Comparing methods with experiment: lattice constant a

LiFe6Ge4 (R-3m): calculated: DFT (PBEsol) 4.96 Å; DFT (PBE) 5.015 Å | experiment: 5.052 Å (powder X-ray diffraction); 5.045 Å (rhombohedral, hexagonal axes)
CuReO4 (I41cd): calculated: DFT (r2SCAN) 13.78 Å | experiment: 13.697 Å (single crystal, single-crystal X-ray diffraction)
Zr3Ga2 (P4/mbm): calculated: DFT (PBE) 7.364 Å; DFT (r2SCAN) 7.333 Å; DFT (PBEsol) 7.288 Å | experiment: 7.349 Å (U3Si2 type)
B2 PdCu: calculated: DFT (PBE) 3.015 Å; DFT (r2SCAN) 2.983 Å; DFT (PBEsol) 2.962 Å | experiment: 2.988 Å; 2.995 Å (CsCl type (B2))